DFT (PBEsol) gives LaLiIn5 in P4/mmm a lattice constant a of 4.755 Å, a lattice constant c of 7.590 Å, a density of 6.966 g/cm³, a mean distance to the nearest neighbour of 2.952 Å and a mean distance from La to its 12 nearest neighbours of 3.324 Å. r2SCAN meta-GGA predicts that CaCu2Al2 in P4/nmm has a lattice constant a of 4.167 Å, a lattice constant c of 10.25 Å, a density of 4.125 g/cm³, a mean distance to the nearest neighbour of 2.609 Å and a shortest distance between two atoms of 2.436 Å. r2SCAN meta-GGA gives the point defect Ru_Ta in β-TaNO (1 out of 8) a lattice constant a of 4.992 Å, a lattice constant b of 5.019 Å, a lattice constant c of 5.176 Å, a mean distance from the doped site to its 7 nearest neighbours of 2.073 Å and a change in volume per atom of -0.715 %. HSE06 hybrid DFT predicts that Li2BaSrBi2 in P-3m1 has a lattice constant a of 4.948 Å, a lattice constant c of 8.845 Å, a density of 5.815 g/cm³, a mean distance to the nearest neighbour of 3.097 Å and a shortest distance between two atoms of 2.862 Å. r2SCAN meta-GGA gives the point defect Ag_Al in Ta4AlC3 MAX phase (25% Ag substitution) a lattice constant a of 3.123 Å, a lattice constant c of 24.32 Å, a mean distance from the doped site to its 12 nearest neighbours of 3.058 Å and a change in volume per atom of 0.486 %. r2SCAN meta-GGA gives the point defect Li_Ni in CoPtNiAl3 in P4/mmm (1 out of 8) a lattice constant a of 2.846 Å, a lattice constant c of 18.59 Å, a mean distance from the doped site to its 8 nearest neighbours of 2.535 Å and a change in volume per atom of 0.629 %. r2SCAN meta-GGA gives the point defect In_Sn in SnSi4 in Imm2 (1 out of 10) a lattice constant a of 3.971 Å, a lattice constant b of 20.12 Å, a lattice constant c of 5.678 Å, a mean distance from the doped site to its 4 nearest neighbours of 2.560 Å and a change in volume per atom of -0.153 %. HSE06 hybrid DFT predicts that the point defect Rh_V (site 2 of 3) in Ba2V3O9 in P21 (1 out of 6) has a lattice constant a of 8.480 Å, a lattice constant b of 5.890 Å, a lattice constant c of 9.379 Å, a mean distance from the doped site to its 4 nearest neighbours of 1.815 Å and a change in volume per atom of 0.864 %. r2SCAN+rVV10 gives the point defect Cl_S (site 6 of 7) in GeSb4S7 in P21/m (1 out of 28) a lattice constant a of 11.30 Å, a lattice constant b of 3.874 Å, a lattice constant c of 13.94 Å, a mean distance from the doped site to its 3 nearest neighbours of 2.864 Å and a change in volume per atom of 0.569 %. r2SCAN meta-GGA gives the point defect Ge_Ga (10-fold site) in BaZn2Ga6 in P4/mmm (1 out of 24) a lattice constant a of 4.837 Å, a lattice constant c of 7.810 Å, a mean distance from the doped site to its 10 nearest neighbours of 2.756 Å and a change in volume per atom of 0.451 %. r2SCAN meta-GGA gives CrB-type SrGe in Cmcm a lattice constant a of 4.829 Å, a lattice constant b of 11.36 Å and a lattice constant c of 4.203 Å. Experimentally, it has a = 4.808, b = 11.36, c = 4.169 Å (diffraction, on the paper's own axes). DFT (PBEsol) gives NaBaBO3 in C2/m a lattice constant a of 9.550 Å, a lattice constant b of 5.551 Å, a lattice constant c of 6.160 Å, a density of 4.520 g/cm³, a mean distance to the nearest neighbour of 1.778 Å and a β of the conventional cell of 99.58 °. Measurements on it find a = 9.561, b = 5.561, c = 6.173 Å (diffraction, on the paper's own axes). r2SCAN meta-GGA predicts that HfAuAg in P4/mmm has a lattice constant a of 3.539 Å, a lattice constant c of 8.785 Å, a density of 14.59 g/cm³, a mean distance to the nearest neighbour of 2.887 Å and a shortest distance between two atoms of 2.878 Å. r2SCAN meta-GGA gives the point defect Te_In in 3R-CuInO2 (1 out of 7) a lattice constant a of 3.355 Å, a lattice constant c of 17.45 Å, a mean distance from the doped site to its 6 nearest neighbours of 2.211 Å and a change in volume per atom of 3.030 %. r2SCAN meta-GGA gives CoPd in P-3m1 a lattice constant a of 2.659 Å, a lattice constant c of 12.83 Å, a density of 10.48 g/cm³, a mean distance to the nearest neighbour of 2.550 Å and a shortest distance between two atoms of 2.480 Å. HSE06 hybrid DFT predicts that AgNCO in R-3 (remark: doubtful: two programs disagree under PBEsol) has a lattice constant a of 16.11 Å. As measured, AgNCO (R-3) has a = 15.39, c = 5.713 Å (diffraction). r2SCAN meta-GGA gives vanadium replacing Cu in 2H-YCuO2 (1 out of 8) a lattice constant a of 3.545 Å, a lattice constant c of 11.33 Å, a mean distance from the doped site to its 2 nearest neighbours of 1.812 Å and a change in volume per atom of 0.659 %. r2SCAN meta-GGA predicts that the point defect Zn_Au (11-fold site) in Au2CuSn in R3m (6.25% Zn substitution) has a lattice constant a of 4.351 Å, a lattice constant c of 13.78 Å, a mean distance from the doped site to its 11 nearest neighbours of 2.876 Å and a change in volume per atom of -0.548 %. r2SCAN meta-GGA gives Cu2NiSnO4 in P2/m a lattice constant a of 5.331 Å, a lattice constant b of 3.157 Å and a lattice constant c of 6.044 Å. r2SCAN meta-GGA predicts that Si substituting for As in rock-salt InAs in Fm-3m (3.7% Si) has a lattice constant a of 5.680 Å and a change in volume per atom of -0.102 %. r2SCAN meta-GGA predicts that Ga2PSb in I-42d has a lattice constant a of 5.795 Å and a lattice constant c of 11.49 Å. DFT (PBEsol) predicts that Pd substituting for In in orthorhombic InS in Pnnm (1 in 16) has a lattice constant a of 3.990 Å, a lattice constant b of 11.03 Å, a lattice constant c of 3.917 Å, a mean distance from the doped site to its 4 nearest neighbours of 2.480 Å and a change in volume per atom of -6.551 %. r2SCAN meta-GGA predicts that Ga substituting for Pt in Pt2NiAl3 in P-4m2 (1 in 8) has a lattice constant a of 4.094 Å, a lattice constant c of 5.914 Å, a mean distance from the doped site to its 8 nearest neighbours of 2.546 Å and a change in volume per atom of 0.362 %. HSE06 hybrid DFT predicts that MgLuAlO4 in R3m has a lattice constant a of 3.359 Å, a lattice constant c of 24.71 Å, a density of 5.990 g/cm³, a mean distance to the nearest neighbour of 1.939 Å and a shortest distance between two atoms of 1.811 Å. r2SCAN meta-GGA gives the point defect La_Y (site 1 of 4) in Y6ScInN8 in P2/m (1 out of 12) a lattice constant a of 5.964 Å, a lattice constant b of 3.433 Å, a lattice constant c of 11.29 Å, a mean distance from the doped site to its 6 nearest neighbours of 2.495 Å and a change in volume per atom of 1.803 %. r2SCAN meta-GGA gives SrScSb in P4/nmm a lattice constant a of 4.574 Å and a lattice constant c of 8.644 Å. r2SCAN meta-GGA predicts that the point defect Co_Ni (site 2 of 6) in Ni6Au2Cu2In5 in P3m1 (1 out of 18) has a lattice constant a of 4.215 Å, a lattice constant c of 15.72 Å, a mean distance from the doped site to its 11 nearest neighbours of 2.615 Å and a change in volume per atom of 0.358 %. DFT (PBEsol) gives Au3Cu2 in P-3m1 a lattice constant a of 4.212 Å, a lattice constant c of 5.210 Å, a density of 14.90 g/cm³, a mean distance to the nearest neighbour of 2.570 Å and a mean distance from Au to its 6 nearest neighbours of 2.632 Å. r2SCAN meta-GGA predicts that the point defect Ni_Fe in Sr2FeNbO6 in Fm-3m (1 out of 4) (remark: not the ground state) has a lattice constant a of 7.923 Å, a mean distance from the doped site to its 6 nearest neighbours of 1.997 Å and a change in volume per atom of -1.160 %. r2SCAN meta-GGA predicts that the point defect Pb_Ge (next to 6 Fe and 3 Mn) in MnFeGe in P31m (1 out of 9) has a lattice constant a of 6.663 Å, a lattice constant c of 3.209 Å, a mean distance from the doped site to its 9 nearest neighbours of 2.657 Å and a change in volume per atom of 4.611 %. r2SCAN meta-GGA predicts that the point defect Sb_In (site 1 of 2) in c-In2O3 (1 out of 16) has a lattice constant a of 10.20 Å, a mean distance from the doped site to its 6 nearest neighbours of 2.238 Å and a change in volume per atom of 1.216 %. r2SCAN meta-GGA predicts that the point defect Cd_Al (12-fold site) in ZrCu4Al8 in C2/m (1 out of 16) has a lattice constant a of 10.00 Å, a lattice constant b of 8.704 Å, a lattice constant c of 5.089 Å, a mean distance from the doped site to its 12 nearest neighbours of 2.793 Å and a change in volume per atom of 1.527 %.